Calculated properties

evGW0@r2SCAN gives ZrTiO4 in P-42_1m (+2% uniaxial strain along [001]) a theoretical lowest direct bandgap of 4.377 eV. Measurements on unstrained ZrTiO4 (alloy, Pbcn) find a band gap of 3.65 eV (diffuse reflectance at room temperature). TPSS gives MoSiGe in P3_212 (+0.75% biaxial strain in the (11-20) plane) (remark: doubtful: the gap is so narrow that the bands may be crossed or inverted) a theoretical lowest direct bandgap of 0.438 eV. B3PW91 gives Cu2CdGeSeS3 in P1 a theoretical lowest direct bandgap of 1.717 eV. TASK gives MoS2 in P-6m2 (+3% biaxial strain in the (0001) plane, other dimensions held) a theoretical lowest direct bandgap of 1.610 eV. DSH gives CaPb2Hf3O9 in Cmmm (at 3 GPa) (remark: doubtful: differences from other cells or methods may come from unequal k-meshes, smearings or other settings) a theoretical lowest direct bandgap of 5.004 eV. optB88-vdW gives Pb4ZnS2Se3 in R-3m a theoretical lowest direct bandgap of 0.366 eV. CAM-B3LYP gives Na2ScAsSe2S2 in P2/m (on the lattice of Na2ScSbSe2S2) a theoretical lowest direct bandgap of 4.550 eV. ωB97X predicts that NiZnC4N4 in P4_2/mcm (at 3 GPa) has a theoretical lowest direct bandgap of 10.44 eV. B3PW91 predicts that trirutile-type MgBi2O6 (+1.5% uniaxial strain along [110]) has a theoretical lowest direct bandgap of 1.289 eV. Experimentally, unstrained MgBi2O6 (P42/mnm) has a band gap of 1.8 eV (powder, optical band gap). DFT (PBEsol) gives ZnSb2O6 in C2/m (at 10 GPa) a theoretical lowest direct bandgap of 1.034 eV. In experiments on ZnSb2O6 (tri-rutile, P42/mnm) at ambient pressure, the band gap is 3.38 eV (single crystal, optical absorption). DFT (LDA) predicts that BaCu2S2 in I4/mmm has a theoretical lowest direct bandgap of 0.423 eV. As measured, BaCu2S2 (α, Pnma) has a band gap of 2.3 eV. HSE06@PBE gives Ba2ZnB2O6 in R-3m a theoretical lowest direct bandgap of 5.553 eV.